{"formula": "HfTaO4", "sg": "R-3m", "case": "-0.5% uniaxial strain along [0001]", "xc": "PBEsol", "volume [Å³ per atom]": 10.4}
{"formula": "stannite Cu2ZnGeSe4", "sg": "I-42m", "xc": "PET-OMat-S (machine-learned potential)", "volume [Å³ per atom]": 22.5, "lab value": "volume 21.73 Å³/atom (diffraction)"}
{"formula": "trigonal magnesium antimonide", "case": "-1% biaxial strain in the (10-10) plane", "xc": "PBEsol", "volume [Å³ per atom]": 25.5, "lab value": "unstrained Mg3Sb2 (P-3m1): volume 26.18 Å³/atom (diffraction)"}
{"formula": "BaGeF6", "sg": "R-3m", "case": "+2.4% biaxial strain in the (0001) plane", "xc": "PBE", "volume [Å³ per atom]": 15.2, "lab value": "unstrained BaGeF6 (R-3m): volume 13.63 Å³/atom (diffraction)"}
{"formula": "C3HfN3Ti5", "sg": "Cm", "xc": "r²SCAN", "volume [Å³ per atom]": 10.2}
{"formula": "SrAl4", "sg": "I4/mmm", "xc": "r2SCAN+D3(BJ)", "remark": "doubtful: it includes the strain energy of another functional's geometry", "energy of formation [eV per atom]": -0.25}
{"formula": "SrZnF4", "sg": "P4/mmm", "xc": "PBEsol", "volume [Å³ per atom]": 13.0, "lab value": "SrZnF4 (I41/a): volume 14.42 Å³/atom (diffraction)"}
{"formula": "Sc2GeHfO7", "sg": "Cm", "case": "-1% biaxial strain in the (001) plane", "xc": "r²SCAN", "lattice constant a [Å]": 6.536, "lattice constant b [Å]": 8.701, "lattice constant c [Å]": 5.272, "density [g/cm³]": 5.114, "mean distance to the nearest neighbour [Å]": 1.873, "shortest distance from Ge to its first shell of neighbours [Å]": 1.717}
{"formula": "C2Nb3", "sg": "P6_3/mmc", "xc": "PBE", "volume [Å³ per atom]": 13.6}
{"formula": "titanium dioxide(B)", "sg": "C2/m", "case": "+2.4% biaxial strain in the (001) plane", "xc": "PBEsol", "volume [Å³ per atom]": 12.2, "lab value": "unstrained TiO2 (P42/mnm): volume 10.41 Å³/atom (diffraction)"}
{"formula": "O6SnSr2Ti", "sg": "I4/m", "case": "+3% uniaxial strain along [001], other dimensions held", "xc": "PET-OMAD-S (machine-learned potential)", "energy relative to the unstrained cell [meV/atom]": 9.800, "uniaxial stress, positive in tension [GPa]": 7.990}
{"formula": "ordered In0.5Al0.5As0.5Sb0.5", "sg": "Pmm2", "xc": "HSE06", "calculated smallest direct gap [eV]": 0.896}
{"formula": "ordered CdSe0.25S0.75", "sg": "P-43m", "xc": "revPBE+D3(BJ)", "hole mass (harmonic mean over directions) [m_e]": 0.283}
{"formula": "rock salt zirconium nitride", "sg": "Fm-3m", "xc": "WC", "density of states within about 0.2 eV of the Fermi level [states/eV per atom]": 0.337, "mean Fermi velocity [10⁵ m/s]": 10.10}
{"formula": "ordered Sn0.25Ge0.75S", "sg": "Pm", "xc": "LDA", "remark": "doubtful", "mean electron mass [electron masses]": 0.24}
{"formula": "CuAu-ordered GaAs0.5Sb0.5", "xc": "PET-OMat-S (machine-learned potential)", "volume [Å³ per atom]": 26.9}
{"formula": "O8SnZr3", "sg": "C2/m", "xc": "r²SCAN", "density [g/cm³]": 5.660, "mean distance to the nearest neighbour [Å]": 2.084, "lattice constant a [Å]": 9.690, "lattice constant b [Å]": 6.500, "lattice constant c [Å]": 4.848, "β of the conventional cell [°]": 90.36}
{"formula": "indium", "sg": "Im-3m", "case": "started as bcc", "xc": "PBE", "density of states within about 0.2 eV of the Fermi level [states/eV per atom]": 0.472, "mean Fermi velocity [10⁵ m/s]": 14.64, "elastic constant C11 [GPa]": 35.46, "elastic constant C12 [GPa]": 36.75, "elastic constant C44 [GPa]": 9.87}
{"formula": "Cu6Se5Te", "sg": "P3m1", "xc": "PBE", "lattice constant a [Å]": 4.041, "lattice constant c [Å]": 17.91, "density [g/cm³]": 5.925, "mean distance to the nearest neighbour [Å]": 2.421, "shortest distance from Cu to its first shell of neighbours [Å]": 2.377, "longest distance from Cu to its first shell of neighbours [Å]": 2.539}
{"formula": "51R-SiC", "sg": "R3m", "case": "-1% biaxial strain in the (0001) plane", "xc": "Tersoff (force field)", "volume [Å³ per atom]": 9.9, "lab value": "unstrained SiC (51-layer polytype, R3m): volume 10.34 Å³/atom (diffraction)"}
{"formula": "ordered Ba0.5Sr0.5RuO3", "sg": "P4/mmm", "xc": "LAK", "net moment [μB per atom]": 0.42}
{"formula": "WC-type tungsten mononitride", "case": "at 8 GPa", "xc": "PBE", "calculated band gap [eV]": 0.00}
{"formula": "PbS3Si", "sg": "R3c", "case": "+1% uniaxial strain along [0001]", "xc": "WC", "calculated band gap [eV]": 1.36}
{"formula": "AuNaO4Sc2", "sg": "C2/m", "xc": "WC", "volume [Å³ per atom]": 13.9}
{"formula": "HfVN2", "sg": "P-6", "xc": "r²SCAN", "volume [Å³ per atom]": 10.9}
{"formula": "ordered SrZr0.5Ti0.5O3", "sg": "I4/m", "case": "at 4 GPa", "xc": "PBE", "lattice constant a [Å]": 5.631, "lattice constant c [Å]": 8.103, "density [g/cm³]": 5.304, "mean distance to the nearest neighbour [Å]": 2.107, "shortest distance from O to its first shell of neighbours [Å]": 1.968, "longest distance from O to its first shell of neighbours [Å]": 2.078}
{"formula": "cesium azide", "sg": "P4/mmm", "xc": "LDA", "elastic constant C44 [GPa]": -0.34}
{"formula": "In3GaS6", "sg": "R3", "case": "+1.5% biaxial strain in the (0001) plane", "xc": "revTPSS", "mean electron mass [electron masses]": 0.07}
{"formula": "AlBN2", "sg": "Pmm2", "case": "at 4.5 GPa", "xc": "r2SCAN+D3(BJ)", "mean electron mass [electron masses]": 0.46}
{"formula": "nickel arsenide", "sg": "P6_3/mmc", "case": "started as wurtzite", "xc": "PBEsol", "remark": "doubtful", "density of states within about 0.2 eV of the Fermi level [states/eV per atom]": 0.768, "mean Fermi velocity [10⁵ m/s]": 5.086}
{"formula": "ordered CdSe0.5Te0.5", "sg": "P3m1", "case": "+2.25% biaxial strain in the (0001) plane, other dimensions held", "xc": "SevenNet-l3i5 (machine-learned potential)", "lowest optical phonon at the zone centre (negative if imaginary) [cm⁻¹]": 32.94}
{"formula": "GaLaNi2Si", "sg": "I4mm", "xc": "PBE", "density of states within about 0.2 eV of the Fermi level [states/eV per atom]": 0.933}